Computed values

1. ZnInAsTe in R3m, (11-20) surface, 10.7 Å film: HSE ionization potential (IP) 5.48 eV
2. BeCdSSe in P3m1, (11-20) surface, 17.1 Å film: r2SCAN+rVV10 ionization potential (IP) 5.29 eV
3. S2 Se1 Te2 Zn5(010) in Cm, 8.1 Å thin film: GGA-PBEsol ionization potential (IP) 5.59 eV
4. As1 Ba1 F1 Hg1(100) in P4/nmm, 4.4 Å thin film: PBEsol+D3(BJ) ionization potential (IP) 3.30 eV
5. B2 C8 Cu1 N8, P at the N position (site 1 of 3) in a sheet, substituted fraction x = 1/8: optPBE-vdW (remark: doubtful) ionization potential (IP) 6.98 eV
6. As2 Sr1 Zn2, (100) slab, ≈8-Å-thick layer, indices in the ordered crystal's lattice basis: SG4 ionization potential (IP) 3.58 eV
7. Cu2 S3 Sn1(010) in Fdd2, 5.7 Å thin film: HISS ionization potential (IP) 5.91 eV [observed: Cu2 S3 Sn1 (Cc): ionisation energy = 5.18 eV (powder, photoemission yield spectroscopy)]
8. BaScAuTe3 in Cmcm, (110) surface, 8.3 Å film: HSEsol ionization potential (IP) 4.72 eV
9. Hf1 O2(010) in Pbcn, 11.4 Å thin film: r2SCAN+D3(BJ) ionization potential (IP) 7.25 eV
10. Ge1 I1 K1 O6(11-20) in P312, 10.1 Å thin film: GGA-PBEsol ionization potential (IP) 6.73 eV
11. Ge2Bi2Se5 in Cm, (010) surface, 11.5 Å film: optB86b-vdW ionization potential (IP) 4.78 eV
12. Mg2AgAlSe4 in I-42m, (100) surface, 11.9 Å film: HSE ionization potential (IP) 6.52 eV
13. perovskite BiRhO3(001), 8.0 Å thin film: HSE ionization potential (IP) 4.73 eV
14. 2H-BaNiO3(11-20), 8.4 Å thin film: r²SCAN ionization potential (IP) 5.18 eV
15. Cl3 K1 Mn1(010) in P21/m, 7.8 Å thin film: r²SCAN (remark: not the ground state) ionization potential (IP) 6.05 eV
16. CuAl2Se3I in Cm, (010) surface, 3.9 Å film: GGA-PBEsol ionization potential (IP) 5.36 eV
17. Cs2OsO2Cl4 in I4/mmm, (100) surface, 10.8 Å film: GGA-PBEsol ionization potential (IP) 5.67 eV
18. Br3 Cl1 Mg1 Rb2(100) in Immm, 7.5 Å thin film: r2SCAN+D3(BJ) ionization potential (IP) 5.72 eV
19. Cd3 S3 Se1 Zn1(010) in Cm, 4.1 Å thin film: r²SCAN ionization potential (IP) 6.36 eV
20. Cd1 Te4 Zn3(11-20) in R3m, 6.5 Å thin film: r²SCAN ionization potential (IP) 5.49 eV
21. Pb4 S4 Se1 Sn1(010) in Imm2, 11.8 Å thin film: r²SCAN ionization potential (IP) 4.48 eV
22. Ga2 Po1 Se4(101) in I4/m, 9.7 Å thin film: GGA-PBEsol ionization potential (IP) 5.52 eV
23. Ag1 Se2 Y1(11-20) in P-3m1, 4.0 Å thin film: GGA-PBEsol ionization potential (IP) 5.36 eV
24. Cd1 Mg1 Te5 Zn3(010) in Imm2, 8.8 Å thin film: r²SCAN ionization potential (IP) 5.59 eV
25. Ag2 Cl6 Hf1, neutral Ag vacancy in a sheet, supercell size: 36 atoms: HSE ionization potential (IP) 7.90 eV
26. Fr4 Hf1 Te4(110) in I-42m, 10.9 Å thin film: HSE ionization potential (IP) 4.32 eV
27. Ba2 O6 Se1 Sr1(110) in Fm-3m, 11.8 Å thin film: HSE ionization potential (IP) 5.54 eV
28. Br2 Zr1(10-11) in R-3, 14.5 Å thin film: vdW-DF-cx ionization potential (IP) 4.55 eV
29. TeSe2 in R-3m, sheet, 3 layers: r2SCAN+D3(BJ) ionization potential (IP) 5.64 eV
30. Ag2 Ga1 In1 Te4(100) in I-42m, 12.5 Å thin film: r²SCAN ionization potential (IP) 4.81 eV
31. TaAsO5, (100) film, about 10 Å thick (on the ordered crystal's own axes), with Se for the outermost O: r²SCAN ionization potential (IP) 5.70 eV
32. I2 Mg2 Se1 in P-3m1, two-dimensional structure, 1 ML: HISS+SOC ionization potential (IP) 6.71 eV